Simulation summary

[HSE06] trigonal YTlGeCl6 (P312): calculated energy band gap = 4.68 eV
[r2SCAN] rhombohedral GaAl6P4As3 (R3m): cell parameter a = 3.931 Å, cell length c = 67.42 Å, mass per unit volume = 3.203 g/cm^3, average nearest-neighbour interatomic distance = 2.391 Å
[r2SCAN] ZnHg2Cu3 (P-3m1): N(E) within ~0.2 eV of E_F = 0.228 states/eV per atom
[PBEsol] Sc7AlN8 (I4/mmm): E_form = -1.93 eV atom⁻¹
[MACE-MPA-0 (machine-learned potential)] Sc3Ag2Zn (P4/mmm), on the lattice of Sc3Ni2Zn: lowest Γ-point phonon frequency excluding acoustic modes (imaginary reported as negative) = 102.3 cm^-1
[HISS] rhombohedral AuAg (R-3m): calculated energy band gap = 0.00 eV
[PET-OMat-S+D3(BJ) (machine-learned potential)] monoclinic Mg2V2IBr7 (Cm) (remark: not the ground state): E_form = -1.36 eV atom⁻¹
[PBEsol] rhombohedral Cs2PbS2O8 (R-3m): volume per atom = 16.5 Å^3/atom
[PBEsol] orthorhombic SnPb3C2Ge2 (Pmm2), (001) in-plane biaxial strain of -1.6%: volume per atom = 23.6 Å^3/atom
[SCC-DFTB (tight binding)] monoclinic Si (elemental silicon) (C2/m), 1 GPa: volume per atom = 21.0 Å^3/atom [measured: Si (Fd-3m) at ambient pressure: volume = 20.02 Å³/atom (298 K, diffraction)]
[PBEsol] tetragonal Ti3MoCuNi (I4/mmm), (110) in-plane biaxial strain of -1%: lowest Γ-point phonon frequency excluding acoustic modes (imaginary reported as negative) = -43.60 cm^-1
[PBEsol] monoclinic ordered Hf2.5Zr0.5C (C2/m): bulk modulus B = 138 GPa
[r2SCAN] tetragonal LiGaS2 (lithium gallium disulfide) (P-4m2): mass per unit volume = 2.970 g/cm^3, average nearest-neighbour interatomic distance = 2.319 Å, cell parameter a = 3.704 Å, cell length c = 5.736 Å, mean bond length between the Ga site and its 4 nearest neighbours = 2.294 Å [measured: LiGaS2 (Pna21): density = 2.94 g/cm³ (calculated X-ray density)]
[HSE06] MoTi3N4 (Pmmm): N(E) within ~0.2 eV of E_F = 0.405 states/eV per atom
[PET-OMat-S (machine-learned potential)] tetragonal Nb3Pd2 (I4/mmm), (001) in-plane biaxial strain of -1.5%: strain energy = 8.498 meV/atom, average in-plane stress (tensile positive) = -5.457 GPa
[PBEsol] SiS2 (Pna21), +1.5% biaxial strain in the (001) plane (remark: without LO-TO splitting): highest-frequency Γ mode without LO–TO splitting = 559 cm^-1 [measured: unstrained SiS2 (bulk chain structure of edge-sharing tetrahedra, Ibam): highest zone-centre phonon = 630 cm⁻¹ (Raman)]
[SOGGA] rhombohedral Sr3NiO4 (R-3c): maximum local spin moment = 1.252 μ_B
[r2SCAN] tetragonal Cs2LiOCl (P4/mmm) (remark: doubtful): hole effective mass (harmonic mean over directions) = 1.340 m_e
[PET-OMat-S (machine-learned potential)] monoclinic Cd7Sn3 (C2/m): lowest Γ-point phonon frequency excluding acoustic modes (imaginary reported as negative) = 15.46 cm^-1
[r2SCAN] HfPt2O6 (P-31m): volume per atom = 11.4 Å^3/atom
[HSE06] ScAsO4 (Pbcn): calculated energy band gap = 5.70 eV
[PBEsol] cubic NiZnTe (F-43m): elastic Debye temperature θ_D = 267.1 K
[r2SCAN] monoclinic BaSrMgB2S6 (Cm): average nearest-neighbor distance around Ba (CN = 9) = 3.288 Å, average nearest-neighbor distance around Sr (CN = 9) = 3.235 Å
[PBEsol] monoclinic PdPtAg10 (C2/m): N(E) within ~0.4 eV of E_F = 0.274 states/eV per atom, G_H = 41.38 GPa, aggregate Young's modulus Y (VRH) = 112.7 GPa, highest phonon frequency at q = 0 for the cell used in the calculation = 190.7 cm^-1, ΔH_mix relative to PdAg5 (Cmmm) and PtAg5 (Cmmm) = -1.999 meV/atom, VRH Poisson's ratio = 0.362
[rigid-ion Morse (force field)] rhombohedral SrZrO3 (strontium zirconium trioxide) (R3c): volume per atom = 14.1 Å^3/atom [measured: SrZrO3 (Pnma): volume = 13.79 Å³/atom (diffraction)]
[HSE06] BeMn3O6 (R3): mass per unit volume = 4.568 g/cm^3, average nearest-neighbour interatomic distance = 1.749 Å, cell parameter a = 4.800 Å, cell length c = 14.74 Å, mean bond length between the Be site and its 6 nearest neighbours = 2.160 Å
[SevenNet-0 (machine-learned potential)] orthorhombic Rb2K3AgO2Te (Pmm2): E_form = -1.03 eV atom⁻¹
[HSE06] CdZn4SeTe4 (R3m): E_form = -0.63 eV atom⁻¹
[SOGGA] rhombohedral Sc2Bi3Sb3S12 (R3): volume per atom = 24.9 Å^3/atom
[PBEsol] rhombohedral Ca2Ag3Au (R-3m), constrained to the Ca2Pd3Au lattice: lowest Γ-point phonon frequency excluding acoustic modes (imaginary reported as negative) = 67.06 cm^-1
[PET-OMat-S (machine-learned potential)] rhombohedral LaBi4AgS8 (R3m) (remark: without LO-TO splitting): highest-frequency Γ mode without LO–TO splitting = 295 cm^-1
[HSE06+D3(BJ)] rhombohedral In5N4 (R-3m): N(E) within ~0.2 eV of E_F = 0.069 states/eV per atom